C8H7BF4O2Si (P-1): theory against experiment

### Volume
| source | value | notes |
|---|---|---|
| r²SCAN+rVV10 | 10.95 Å³/atom | calculated |
| expt. | 11.61 Å³/atom | 100 K, diffraction |